Q: What does r²SCAN+D4 give for the neutral aluminum vacancy (next to 2 As and 2 P) in monoclinic GaAl2PAs2 (space group Cm, monoclinic) (36-atom host supercell) (remark: doubtful: the moment doesn't fit the electron count, so bands are partly filled on this k-mesh)?
A: The net spin moment of the cell is 1.556 μB and the largest spin moment on one atom is 0.247 μB.

Q: What does r²SCAN+rVV10 give for a (010) slab of orthorhombic Pd-Au-Sn compound PdAuSn8 (space group C222, orthorhombic) (5.8 Å thick)?
A: The computed band gap is 0.00 eV.

Task: estimate the EAM (force field) result for AlNi (space group P4/mmm).
Answer: volume 11.4 Å³ per atom
When AlNi (Pm-3m) is measured, the volume is 11.96 Å³/atom (diffraction).

Q: What does DFT-PBEsol give for a neutral Nb-on-Si antisite (site 2 of 2) in ScSi2NbO8 (space group I-4m2) (36-atom cell, from the pure elements)?
A: The defect formation energy is 3.27 eV.

Q: What does DFT-PBEsol give for a (100) slab of tetragonal MgAs2O6 (space group P42/mnm, tetragonal) (8.9 Å thick)?
A: The ionization potential is 8.20 eV.

Q: What does DFT-PBE give for alpha-PbF2 (space group Pnma)?
A: The lattice constant a is 6.570 Å, the lattice constant b is 3.944 Å, the lattice constant c is 7.818 Å, the density is 8.039 g/cm³, the mean distance to the nearest neighbour is 2.439 Å and the shortest distance between two atoms is 2.414 Å.
Experimentally, it has a = 6.447, b = 3.902, c = 7.651 Å (cotunnite (alpha), powder, 300 K, Pnma setting, x-ray diffraction, on the paper's own axes) and a density of 8.24 g/cm³ (orthorhombic, 298 K).

Q: What does DFT-PBEsol give for a neutral Ti-on-Si antisite (site 2 of 4) in TiSi4C5 (space group R3m) (40-atom cell)?
A: The mean outward shift of the defect site's first shell of neighbours is 0.093 Å and the largest shift of a host atom is 0.105 Å.

Q: What does DFT-PBEsol give for SnGe2Si7C2 (space group Cm)?
A: The density of states within about 0.4 eV of the Fermi level is 0.131 states/eV per atom.

Q: What does DFT-PBEsol give for the neutral nitrogen vacancy (site 2 of 2) in trigonal Nb4CN3 (space group P-3m1, trigonal) (32-atom host supercell)?
A: The mean outward shift of the defect site's first shell of neighbours is 0.004 Å and the largest shift of a host atom is 0.052 Å.

Q: What does r²SCAN+D3(BJ) give for a two-dimensional structure of trigonal gallium aluminum telluride (GaAlTe2) (space group P3m1, trigonal) (1L) (remark: doubtful)?
A: The ionization potential is 5.30 eV.

Q: What does DFT-PBEsol give for a neutral Pd-on-Sn antisite in half-Heusler HfPdSn (space group F-43m) (24-atom cell, from the pure elements) (remark: doubtful: it includes the strain energy of another functional's geometry)?
A: The defect formation energy is 2.09 eV.

Task: estimate the DFT-r2SCAN result for a (100) slab of tetragonal platinum nickel silicide (PtNiSi) (space group I-4m2, tetragonal) (5.8 Å thick).
Answer: density of states within about 0.2 eV of the Fermi level 0.275 states/eV per atom

Q: What does PBE+D3(BJ) give for a chlorine atom occupying a sulfur lattice site (next to 3 Ta) in trigonal NbTaS2Se2 (space group P3m1, trigonal) (1 of 8 replaced)?
A: The substitution energy is -0.42 eV.

Q: What does DFT-r2SCAN give for rhombohedral scandium cadmium indium oxide (ScCdInO4) (space group R3m, rhombohedral)?
A: The lattice constant a is 3.458 Å and the lattice constant c is 27.83 Å.

Task: estimate the DFT-PBE result for the neutral selenium vacancy in a sheet of platinum selenide (PtSe2) (36-atom host supercell) (remark: doubtful).
Answer: ionization potential 5.31 eV

Q: What does r²SCAN+rVV10 give for a (001) slab of pyrite-type CuS2 (8.6 Å thick)?
A: The density of states within about 0.2 eV of the Fermi level is 0.557 states/eV per atom.